According to r2SCAN+D3(BJ), neutral O in an interstitial position (Oᵢ) in orthorhombic N₂TaZr₃ in #63 (24 atoms per supercell) has a density of states N(E) averaged over approximately E_F ± 0.4 eV of 0.412 states/eV per atom. At the DFT-PBEsol level, Hf-site vanadium (site 1 of 3) in monoclinic C₆Hf₅Sc in #12 (1 out of 20) shows a substitutional energy of 1.4 eV. According to PET-OMat-S (machine-learned potential), rhombohedral As₄HgIn₄Se in #160 has a G_VRH of 23.25 GPa, an E_Hill of 59.86 GPa, a second-order elastic constant C11 of 81.98 GPa, a second-order elastic constant C12 of 30.11 GPa, a second-order elastic constant C13 of 26.98 GPa and a second-order elastic constant C33 of 90.80 GPa. At the MACE-MPA-0+D3(BJ) (machine-learned potential) level, monoclinic ordered CuSbSe₀.₅S₀.₅Te in #10 shows a ΔE_f of -0.1 eV per atom. At the DFT-PBEsol level, monoclinic Al₃AsB₂P₄ in #8 shows a theoretical direct band gap of 0.545 eV. At the DFT-PBEsol level, a neutral Ga vacancy (site 3 of 3) in Y2PdCu3Ga4 in P-4m2 (30-atom cell) shows a density of states N(E) averaged over approximately E_F ± 0.4 eV of 0.504 states/eV per atom. According to DFT-PBEsol, a neutral vacancy on the C sublattice (V_C) in tetragonal C₂CuK in #131 (32 atoms per supercell) has a theoretical largest gap near E_F of 0.869 eV and a theoretical gap between the highest occupied and lowest unoccupied levels of 0.869 eV. According to DFT-HSE06, the (100) surface of monoclinic Al₂Fe₈Si in #12 (5.0 Å slab) has a total magnetic moment per atom of 2.0 μB/atom. According to HSE06+D3(BJ), a freestanding sheet of orthorhombic SSeW in #51 (4 monolayers) has a theoretical direct band gap of 1.926 eV and an orientationally averaged effective hole mass (harmonic average) of 0.727 m_0. Measurements on SSeW (alloy, P63/mmc) find an optical gap of 1.77 eV (1 layer, micro-photoluminescence peak). At the PET-OMat-S (machine-learned potential) level, the (100) surface of Mg2Zn3Te5 in I-4m2 (6.6 Å film) shows a surface energy of 0.3 J/m2. According to rVV10, Mo-site vanadium in alpha-molybdenum(VI) oxide in #62 (x_V = 25%) (remark: doubtful: the moment doesn't fit the electron count, so bands are partly filled on this k-mesh) has a net spin magnetisation per cell of 0.865 μB and a largest local magnetic moment (spin contribution) of 0.412 μB. At the DFT-HSE06 level, the (010) surface of copper molybdate-III in #2 (9.7 Å slab) (remark: not the ground state) shows a surface energy of 0.6 J/m2.